DFT results

Oxygen incorporated on the nitrogen sublattice (next to 4 Sc and 2 Y) in orthorhombic Y$_2$Sc$_3$N$_5$ (space group No. 71) (1 in 15) was studied in DFT (r2SCAN), where its lattice constant a equals 3.283 Å, its unit-cell parameter b equals 4.693 Å, its unit-cell parameter c equals 16.50 Å, its mean dopant-site bond length (CN = 6) equals 2.367 Å and its ΔV/V (per-atom volumes) equals -0.424 %.
A two-dimensional structure of Ga$_3$TeSe$_2$ was studied in rSCAN, where its electron affinity χ equals 4.0 eV.
Within RPBE, Mg2Zn2HF7 (space group Cm) (remark: doubtful: it includes the strain energy of another functional's geometry) is found to have a ΔH$_{mix}$ relative to MgZnF$_4$ (P$\bar{4}$21m) and MgZnH$_4$ (P$\bar{4}$21m) of -21.21 meV per atom.
Within PET-OMat-S (machine-learned potential), a NaCl-type hafnium(IV) carbide(110) slab (8.1 Å film) is found to have a surface formation energy of 3.4 J/m^2. As measured, HfC (phase not stated) has a mean surface energy of 2.13 J/m² (1723 K, multiphase equilibrium).
The (11-20) surface of Al2BAs3 (space group P3m1) (7.7 Å film) was studied in SCAN (remark: doubtful: it includes the strain energy of another functional's geometry), where its surface formation energy equals 0.7 J/m^2.
Within PBE+D3(BJ), a sheet of CrCo3O8 (space group R-3m) (2 layers) is found to have a magnetic moment of 0.3 μ_B/atom.
orthorhombic InGaAsSb (space group No. 25) was studied in DFT (PBE), where its lattice constant a equals 4.375 Å, its unit-cell parameter b equals 4.397 Å, its unit-cell parameter c equals 12.37 Å, its ρ equals 5.321 g/cm3, its average nearest-neighbor distance equals 2.655 Å and its shortest nearest-neighbor distance equals 2.564 Å.
Within DFT-LDA, Zn substituting for Al (next to 6 Al and 6 Mg) in Mg3Al4 (space group C2/m) (3.12% Zn) (remark: doubtful: the cells may differ in a second way, such as a distortion that only some of them made, so their differences needn't come from the stated change) is found to have a lattice constant a of 10.31 Å, a unit-cell parameter b of 3.029 Å, a unit-cell parameter c of 8.237 Å, a mean dopant-site bond length (CN = 12) of 2.936 Å and a ΔV/V (per-atom volumes) of 1.338 %.
Within DFT (PBEsol), Co substituting for Al in LiAlO2 (space group P3m1) (1 in 9) is found to have a total spin magnetic moment of the cell of 3.999 μB and a largest atomic spin magnetic moment of 2.662 μB.
Within DFT (PBEsol), tetragonal WReO$_6$ (space group No. 127) is found to have a lattice constant a of 5.336 Å and a unit-cell parameter c of 7.576 Å.
Within DFT (r2SCAN), a neutral As-on-Ga antisite (site 2 of 4) in In3Ga4P5As2 (space group Cm) (28-atom cell) is found to have a calculated largest energy gap near the Fermi level of 0.372 eV and a calculated HOMO-LUMO gap of 0.372 eV.
MgZnSe2 (space group P3m1) was studied in PBE+D3, where its hole eff. mass (directional harmonic avg.) equals 0.349 m_e.
Within DFT (PBEsol), a (10-11) film of NaNbO3 (about 9 Å thick, with Se for the outermost O) is found to have an electron affinity χ of 3.8 eV.
The (110) surface of Cs2PtH6 (space group Fm-3m) (9.4 Å film) was studied in DFT (PBEsol), where its electron affinity χ equals 1.5 eV.
Neutral antisite gallium on the phosphorus sublattice (site 2 of 4) in triclinic ordered Ga$_{0.25}$Al$_{0.75}$P (space group No. 1) (32-atom cell) was studied in DFT-LDA (remark: doubtful: the moment doesn't fit the electron count, so bands are partly filled on this k-mesh), where its total spin magnetic moment of the cell equals 1.843 μB and its largest atomic spin magnetic moment equals 0.237 μB.
Within rSCAN, the (110) surface of Ba2S3 (space group I41md) (8.3 Å film) (remark: doubtful: it includes the strain energy of another functional's geometry) is found to have a surface formation energy of 0.4 J/m^2.
Within DFT (r2SCAN), cubic Si$_4$GeC$_3$ (space group No. 215) (remark: doubtful) is found to have a density of states within about 0.4 eV of the Fermi energy of 0.080 states/eV per atom.
trigonal In$_2$GaAlSb$_4$ (space group No. 156) was studied in DFT (PBE) (remark: doubtful), where its density of states within about 0.4 eV of the Fermi energy equals 0.049 states/eV per atom.
rhombohedral B$_2$CTe (space group No. 160) was studied in rVV10, where its atomic volume equals 13 Å3/atom.
Within r2SCAN+D3(BJ)-ATM, tiemannite (mercury(II) selenide) is found to have an incompressibility of 52 GPa. Experimentally, it has a bulk modulus of 51.66 GPa (ultrasonic elastic constants).
Within DFT (PBEsol), cubic boron antimonide is found to have an atomic volume of 18 Å3/atom.
Within DFT (PBEsol), tetragonal KFe$_2$As$_2$ (space group No. 139) is found to have a magnetic moment of 0.3 μ_B/atom.
a rhombohedral Al$_5$PAs$_3$Sb(11$\bar{2}$0) slab (space group No. 160) (4.1 Å film) was studied in DFT-LDA (remark: doubtful: it includes the strain energy of another functional's geometry), where its surface formation energy equals 0.7 J/m^2.
Within HSE06@PBE, the (100) surface of BAl2As2Sb (space group Imm2) (7.8 Å film) is found to have an electron affinity χ of 4.2 eV.
monoclinic PtNiAl$_2$ (space group No. 4) was studied in r2SCAN+rVV10, where its calculated band gap equals 0.0 eV.
Within SevenNet-0 (machine-learned potential), a neutral O vacancy (site 3 of 4) in Mg5Zn3O8 (space group P-1) (32-atom cell, from the pure elements) is found to have a ΔE$_f$ of 5.3 eV.
a wurtzite cadmium monosulfide(11$\bar{2}$0) slab (space group No. 186) (8.3 Å film) was studied in Stillinger-Weber (force field), where its surface formation energy equals 0.9 J/m^2.
Within DFT (PBEsol), alpha-germanium(II) telluride (space group No. 160) is found to have an atomic volume of 26 Å3/atom. Experimentally, GeTe (Fm-3m) has a volume of 27.16 Å³/atom (diffraction).
Within DFT (PBEsol), the (100) surface of Ga3As2P (space group I-4m2) (4.0 Å film) is found to have a VBM depth below vacuum of 5.3 eV.
Within DFT (PBEsol), an orthorhombic SnSi$_2$CGe$_2$(100) slab (space group No. 44) (3.8 Å film) is found to have an electron affinity χ of 4.1 eV.
a rhombohedral Zn$_5$S$_2$Se$_2$Te(11$\bar{2}$0) slab (space group No. 160) (8.1 Å film) was studied in DFT (PBE), where its electron affinity χ equals 3.7 eV.
a monoclinic NiCu(110) slab (space group No. 12) (4.8 Å film) was studied in MEAM (force field), where its surface formation energy equals 1.7 J/m^2.